Calculations on Co3Ni [P63/mmc] with r²SCAN yield a bulk modulus B_0 of 228 GPa.

Calculations on La3YO6 [R-3] with r²SCAN yield a bulk modulus B_0 of 125 GPa.

With r²SCAN, we obtain for Ba4Y3F17 [P1] a bulk modulus B_0 of 82 GPa.

Calculations on orthorhombic N₃TaTh [No. 62] with r²SCAN yield a bulk modulus B_0 of 257 GPa.

Calculations on double perovskite Ba2ScTaO6 [Fm-3m] with r²SCAN yield a bulk modulus B_0 of 163 GPa.

Calculations on tetragonal Co₃Fe₂Mn [No. 123] with r²SCAN yield a bulk modulus B_0 of 207 GPa.

Calculations on rhombohedral N₈Sc₅Ti₃ [No. 166] with r²SCAN yield a bulk modulus B_0 of 243 GPa.

Calculations on rhombohedral C₃Hf₄N [No. 166] with r²SCAN yield a bulk modulus B_0 of 252 GPa.

Calculations on monoclinic Ba₂Cu₂O₃ [No. 12] with r²SCAN yield a bulk modulus B_0 of 52 GPa.

Calculations on MgB2O4 [Pbcn] with r²SCAN yield a bulk modulus B_0 of 72 GPa.

Calculations on orthorhombic Fe₆Ga₆Sc [No. 71] with r²SCAN yield a bulk modulus B_0 of 134 GPa.

Calculations on rhombohedral Sb2Te3 [R-3m] with r²SCAN yield a bulk modulus B_0 of 22 GPa. In experiments on it, the bulk modulus is 30.2 GPa (powder, high-pressure X-ray diffraction).

Calculations on orthorhombic O₃SrZn₂ [No. 71] with r²SCAN yield a bulk modulus B_0 of 134 GPa.

Calculations on monoclinic FeSbTe [No. 14] with r²SCAN yield a bulk modulus B_0 of 102 GPa.

With r²SCAN, we obtain for sapphire (alumina) a bulk modulus B_0 of 256 GPa. Experiment gives it a bulk modulus of 257 GPa (corundum, 298 K, isothermal, K' fixed at 4).

With r²SCAN, we obtain for monoclinic CoNi₃Si₄ [No. 6] a bulk modulus B_0 of 190 GPa.